{"compound": "IrPt3Ni4Si8", "space_group": "Pm", "method": "r²SCAN", "D(E) averaged from about 0.4 eV below to about 0.4 eV above EF [states/eV per atom]": 0.252}
{"compound": "CdHg2Te3", "space_group": "Imm2", "system": "-3% biaxial strain in the (010) plane, other dimensions held", "method": "GGA-PBEsol", "calculated VBM–CBM gap [eV]": 0.0}
{"compound": "monoclinic TiSiO4 (titanium orthosilicate)", "space_group": "Cc", "method": "GGA-PBEsol", "remark": "doubtful", "directionally averaged hole effective mass (harmonic mean) [m_e]": 1.631}
{"compound": "SnSi4C5", "space_group": "R3m", "method": "PET-MAD-S 1.6+D3(BJ) (machine-learned potential)", "volume [Å3/atom]": 11}
{"compound": "rhombohedral SrZrNi2Sb2", "space_group": "R3m", "method": "GGA-PBE", "volume [Å3/atom]": 23}
{"compound": "Au2P3", "space_group": "C2/m", "system": "at 6 GPa", "experiment": "Au2P3 (C2/m) at ambient pressure: volume 18.77 Å³/atom (diffraction)", "method": "PET-OMat-S (machine-learned potential)", "volume [Å3/atom]": 18}
{"compound": "monoclinic P4O3S3", "space_group": "C2", "method": "PBE+D3(BJ)", "G_Hill [GPa]": 11.87, "E_Hill [GPa]": 29.97, "polycrystalline Poisson's ratio ν (Hill average)": 0.263}
{"compound": "monoclinic Mn3Cd3O8", "space_group": "C2/m", "system": "+0.75% uniaxial deformation along [010]", "method": "MACE-MPA-0 (machine-learned potential)", "energy difference ΔE with respect to the unstrained lattice [meV per atom]": 0.241, "axial stress under uniaxial loading (tensile positive) [GPa]": 0.795}
{"compound": "HfMoCN", "space_group": "P3m1", "method": "SevenNet-l3i5 (machine-learned potential)", "lowest q = 0 optical phonon frequency ν_opt (minus sign if imaginary) [cm^-1]": 146.3}
{"compound": "orthorhombic IrMoO5", "space_group": "Amm2", "system": "(001) plane strained biaxially by +0.8%", "method": "GGA-PBEsol", "volume [Å3/atom]": 13}
{"compound": "rhombohedral In2NAs", "space_group": "R3m", "system": "(0001) plane strained biaxially by -1%", "method": "PET-OMat-S (machine-learned potential)", "lowest q = 0 optical phonon frequency ν_opt (minus sign if imaginary) [cm^-1]": 53.24}
{"compound": "trigonal MgPb5Se3Te3", "space_group": "P3m1", "method": "optB86b-vdW", "volume [Å3/atom]": 39}
{"compound": "SnBiInTe4", "system": "sheet", "method": "r²SCAN", "calculated smallest valence-to-conduction band gap at the same k-point [eV]": 0.810}
{"compound": "cubic Ag2LiScCl6", "space_group": "Fm-3m", "method": "MS2", "conduction-band effective mass [m_e]": 0.39}
{"compound": "Ni2GaBi", "space_group": "Pmn21", "system": "-0.8% biaxial strain in the (001) plane", "method": "GGA-PBE", "a-axis lattice constant [Å]": 4.015, "cell length b [Å]": 6.178, "lattice constant c [Å]": 5.238, "calculated density [g cm⁻³]": 10.12, "average nearest-neighbor distance [Å]": 2.536, "shortest bond length from Ni to its first coordination sphere [Å]": 2.457}
{"compound": "normal spinel magnesium orthostannate", "space_group": "Fd-3m", "method": "PBEsol+D3(BJ)", "lowest q = 0 optical phonon frequency ν_opt (minus sign if imaginary) [cm^-1]": 147.9, "mean clamped-ion dielectric constant": 3.876, "orientationally averaged refractive index in the long-wavelength limit": 1.969, "birefringence Δn (ne − no)": 0.000}
{"compound": "rhombohedral ordered In0.2Ga0.8P", "space_group": "R3m", "method": "SCAN", "directionally averaged hole effective mass (harmonic mean) [m_e]": 0.274}
{"compound": "rhombohedral NiPSe3 (nickel phosphorus triselenide)", "space_group": "R3", "method": "TASK", "largest local magnetic moment (spin contribution) [μ_B]": 1.389}
{"compound": "orthorhombic CdCl2 (cadmium(II) chloride)", "space_group": "Pnnm", "method": "GGA-PBEsol", "εs": 12}
{"compound": "rhombohedral W2CoNiSi2", "space_group": "R-3m", "method": "AM05", "magnetic moment per atom [μ_B/atom]": 0.2}
{"compound": "monoclinic Ag2GaAlO4", "space_group": "C2/m", "system": "pressure: 10 GPa", "method": "GGA-PBEsol", "longest O–neighbour distance in the first coordination sphere [Å]": 1.970, "volume change [%]": -5.721}
{"compound": "W4Mo3", "space_group": "Fmm2", "system": "-1% biaxial strain in the (001) plane", "method": "GGA-PBEsol", "longest Mo–neighbour distance in the first coordination sphere [Å]": 2.731, "out-of-plane strain normal to (001) [%]": 0.894}
{"compound": "Pd2AuBi", "space_group": "Fm-3m", "method": "GGA-PBE", "C44 [GPa]": 41.24, "polycrystalline Poisson's ratio ν (Hill average)": 0.404}
{"compound": "β-K2CO3", "space_group": "C2/c", "system": "+0.5% uniaxial strain along [010]", "method": "SevenNet-0 (machine-learned potential)", "energy difference ΔE with respect to the unstrained lattice [meV per atom]": 0.064, "axial stress under uniaxial loading (tensile positive) [GPa]": 0.252}
{"compound": "orthorhombic PtCo3Si4", "space_group": "Amm2", "method": "GGA-PBEsol", "magnetic moment per atom [μ_B/atom]": 0.2}
{"compound": "tetragonal BaSrRu2O6", "space_group": "P4/mmm", "method": "WC", "D(E) averaged from about 0.2 eV below to about 0.2 eV above EF [states/eV per atom]": 0.508, "spin polarization ratio near the Fermi energy [%]": 3.26, "largest local magnetic moment (spin contribution) [μ_B]": 1.220}
{"compound": "monoclinic Ta2S5", "space_group": "C2/m", "method": "HSE", "calculated smallest valence-to-conduction band gap at the same k-point [eV]": 0.666}
{"compound": "W2MoGe3Si3", "space_group": "I4mm", "system": "+2% biaxial strain in the (001) plane", "method": "revTPSS", "remark": "doubtful: the average over energy may be far from the value at the Fermi level itself, and can even change the other way", "D(E) averaged from about 0.2 eV below to about 0.2 eV above EF [states/eV per atom]": 0.133}
{"compound": "cubic GeCO4", "space_group": "F-43m", "method": "r²SCAN", "heat of formation [eV per atom]": -1.1}
{"compound": "trigonal Sc2GaN3", "space_group": "P-3m1", "method": "AM05", "calculated VBM–CBM gap [eV]": 0.7}
{"compound": "monoclinic AuCu3Sn4", "space_group": "C2/m", "method": "MACE-MPA-0 (machine-learned potential)", "heat of formation [eV per atom]": -0.1}
{"compound": "monoclinic ordered Zn0.75Hg0.25Se", "space_group": "Pm", "system": "(010) plane strained biaxially by -1.5%", "method": "MACE-MPA-0+D3(BJ) (machine-learned potential)", "volume [Å3/atom]": 24}